First-principles data

Task: estimate the PET-OMAD-S (machine-learned potential) result for Cs2TiCl6 (space group Fm-3m).
Answer: volume per atom 29.4 Å³/atom
Experiment gives it a volume of 29.64 Å³/atom (diffraction).

Task: estimate the PBEsol result for WTiC (tungsten titanium carbide) (space group Cmmm).
Answer: volume per atom 12.5 Å³/atom

Q: What does LDA give for omega-Ti?
A: The volume per atom is 15.8 Å³/atom.
In experiments on Ti (P63/mmc), the volume is 17.64 Å³/atom (diffraction).

Q: What does PET-OMat-S (machine-learned potential) give for ordered Sc0.5In0.5N (space group P4/mmm) (at 3 gigapascals)?
A: The volume per atom is 12.1 Å³/atom.

Task: estimate the r2SCAN result for B2 AuZn (space group Pm-3m) (at 5 gigapascals).
Answer: volume per atom 15.1 Å³/atom
As measured, AuZn (Pm-3m) at ambient pressure has a volume of 16.23 Å³/atom (diffraction).

Q: What does PET-MAD-S 1.6 (machine-learned potential) give for calcite-type MgCO3?
A: The volume per atom is 9.3 Å³/atom.
When it is measured, the volume is 9.31 Å³/atom (297 K, diffraction).

Q: What does PBEsol give for the Cs-Au compound CsAu (space group Pm-3m) ((001) in-plane biaxial strain of -0.5%)?
A: The volume per atom is 35.5 Å³/atom.
Experimentally, unstrained CsAu (Pm-3m) has a volume of 38.60 Å³/atom (293 K, diffraction).

Q: What does LDA give for B2 RhAl?
A: The volume per atom is 12.9 Å³/atom.

Task: estimate the BLYP result for BaAlGeH (space group P3m1) ((0001) in-plane biaxial strain of -1%).
Answer: volume per atom 23.0 Å³/atom
Measurements on unstrained BaAlGeH (P3m1) find a volume of 21.32 Å³/atom (300 K, diffraction).

Task: estimate the PET-OMat-S+D3(BJ) (machine-learned potential) result for LuBi2O4Br (space group P4/mmm).
Answer: volume per atom 16.8 Å³/atom
Experimentally, it has a volume of 16.82 Å³/atom (diffraction).

Q: What does PBEsol give for VO (vanadium oxide) (space group Pm-3m)?
A: The volume per atom is 9.7 Å³/atom.
As measured, VO (Fm-3m) has a volume of 8.74 Å³/atom (diffraction).

Task: estimate the PBE result for NiAs-type RhTe.
Answer: volume per atom 20.4 Å³/atom
Experiment gives it a volume of 19.51 Å³/atom (diffraction).